We ran HSE06 on BaAl2Te4 in I422, No. 97 and found that its calculated VBM–CBM gap is 2.2 eV.

When Ba3CdIn2 in P-3m1, No. 164 (wavelength: 633, thickness: 10) is calculated with PBE, the chroma C* is 14, the solar absorptance αs (flat surface) is 35 %, the light transmittance τv of a layer of thickness 10 nm under daylight illumination is 39 %, the spectral width of the hyperbolic region is 0.00 eV and the polarization contrast in reflectance at 633 nm is 0 points.

When KNaO in P-62m is calculated with r²SCAN, the net magnetization is 0.0 μ_B/atom.

When PbZnF6 in R-3, No. 148 is calculated with DD-r²SCANH with spin-orbit coupling, the calculated VBM–CBM gap is 6.5 eV.

We ran r²SCAN+rVV10 on HfSn2SeS5 in P3m1, No. 156 and found that its calculated VBM–CBM gap is 0.8 eV.

When Ga2S3 (Cc) is measured, the formation enthalpy is -516.3 kJ/mol (298 K). When digallium trisulfide (Ga2S3) in C2/c, No. 15 is calculated with r²SCAN+rVV10, the ΔHf is -0.8 eV atom⁻¹.

We ran r²SCAN on potassium aluminium tetrafluoride (KAlF4) in Cm, No. 8 (nonmagnetic calculation) and found that its calculated VBM–CBM gap is 8.0 eV.

We ran r²SCAN on Tl3Cu3Ta2S8 in C2 and found that its ΔHf is -0.8 eV atom⁻¹.

When BiHgSbS4 in Cm, No. 8 is calculated with r²SCAN, the clamped-ion dielectric permittivity ε(∞) is 8.91.

When LiMg2Ga in Fm-3m, No. 225 (pH: 7) is calculated with a Pourbaix diagram (r²SCAN, with tabulated energies of ions and oxides), the ΔG_pbx (pH 7, 1.23 V) is 5.49 eV atom⁻¹, the fraction of non-O, non-H atoms dissolved or released as gas at pH 7 and 1.23 V is 75 % and the volume ratio of oxygen-containing solid products to the parent phase at pH 7 and 1.23 V is 0.4.

In experiments on NbO2 (I41/a), the volume is 11.69 Å³/atom (diffraction). We ran r²SCAN+rVV10 on niobium(IV) oxide (NbO2) in P21/c, No. 14 and found that its atomic volume is 12 A^3/atom.

When Ba3ReN4I in P21/m, No. 11 (temperature: 300) is calculated with r²SCAN+rVV10, the κL along the highest-κ direction at 300 K (r2SCAN, BTE) is 1.45 W/m·K, the 300 K lattice thermal conductivity (LTC) in the lowest-κ direction from r2SCAN Boltzmann transport calculations is 0.90 W/m·K, the κL anisotropy (max/min) at 300 K from the r²SCAN phonon BTE is 1.61, the isotope-pure κph at T = 300 K, averaged over directions (BTE, r2SCAN) is 1.21 W/m·K, the mean fractional phonon linewidth ⟨Γ/ω⟩ at T = 300 K from vdW-corrected r²SCAN is 2.8 % and the relative coherence contribution to the lattice thermal conductivity at 300 K (dispersion-corrected r2SCAN) is 14 %.

We ran r²SCAN on ZrNbTc in I4mm and found that its ΔHf is -0.3 eV atom⁻¹.

When KAuCl3 in C2/m, No. 12 is calculated with an independent-particle absorption spectrum (r²SCAN+rVV10, shifted to HSE06's gap) (remark: on HSE06's gap), the refractive-index anisotropy at 589 nm is 1.766 and the real refractive index (589 nm) is 2.69.

When K2Au2I in P63/mmc, No. 194 is calculated with the learned potential PET-MAD, at its own relaxed structure and not DFT's, the V0 (MLIP-relaxed structure) is 34.10 A^3/atom, the formation energy from a machine learning potential at its own optimized geometries is -0.799 eV atom⁻¹ and the machine-learned force field energy above the hull of competing phases at MLFF-optimised geometries is 94 meV atom⁻¹.

We ran r²SCAN on NaLiAu in Imma, No. 74 and found that its atomic volume is 19 A^3/atom.

We ran HSE06 on Rb3PdAuO4 in Cmcm, No. 63 and found that its calculated Eg (direct) is 3.36 eV.

Measurements on Nb2O5 (phase not stated) find a band gap of 3.4 eV (approximate). We ran HSE06 on M-diniobium pentoxide and found that its calculated VBM–CBM gap is 2.9 eV.

When Zr2Be2SiB in Cmmm (no spin) is calculated with r²SCAN, the ρ_calc is 5.02 g/cm^3, the E_coh is 5.64 eV atom⁻¹ and the total density of states (TDOS) at EF is 0.285 per eV per atom.

When LiMgGa4 in P-6m2, No. 187 is calculated with PBEsol, at 300 K with vibrations, the atomic volume at 300 K with phonon contributions (PBEsol) is 17.98 A^3/atom.

When ordered PbHf0.5Ti0.5O3 in P4mm, No. 99 is calculated with r²SCAN, the separation ΔE between the top valence band and the next lower band at the hole band edge is 0.00 eV, the closest approach in energy of the next band to the lowest conduction band in the vicinity of the CBM is 0.09 eV and the minimum energy spacing between the highest and second-highest valence bands near the band edge is 0.00 eV.

We ran strained cells' levels (r²SCAN, without spin-orbit coupling) on LaCuOS in P4/nmm (temperature: 300, bands: hse06, carriers: holes, doping: 19) and found that its hole deformation potential is 2.0 eV.

We ran derived from r²SCAN and from Eliashberg theory (on PBEsol's linear response) on BaPtSi3 in I4mm, No. 107 and found that its thermodynamic critical field Hc at 0 K is 8 mT.

We ran PBEsol on Y3PdC in Cmcm, No. 63 (compare: mixture) and found that its volume V from the PBE functional revised for solids (PBEsol) is 21.09 A^3/atom and its formation energy calculated with the PBEsol functional is -0.495 eV atom⁻¹.

When B2 ScAl in Pm-3m is calculated with PBEsol, fully quasi-harmonic, the direction-averaged CLTE (PBEsol, full QHA, T = 300 K) is 13.9 10⁻⁶/K.

When ordered BiOBr0.5Cl1.5 in Cm, No. 8 is calculated with r²SCAN, the ΔHf is -1.1 eV atom⁻¹.

When LiLaSnSi in Cmcm, No. 63 is calculated with r²SCAN, the ρ_calc is 5.45 g/cm^3, the E_compound − E_competing phases is 9 meV atom⁻¹, the E_coh is 4.04 eV atom⁻¹ and the total density of states (TDOS) at EF is 0.21 per eV per atom.

When Rb2VO3F in Cm, No. 8 is calculated with HSE06, the calculated Eg (direct) is 4.79 eV.

We ran r²SCAN on AgPbF3 in R3c, No. 161 and found that its static relative permittivity is 15.

We ran r²SCAN on YbPdIn2 in Cmcm and found that its net magnetization is 0.0 μ_B/atom.

We ran r²SCAN+rVV10 on Zr5TlSb2 in I4/mcm and found that its net magnetization is 0.0 μ_B/atom.

We ran r²SCAN on TiMoB2O8 in Pmma, No. 51 (nonmagnetic calculation) and found that its calculated Eg (direct) is 1.72 eV.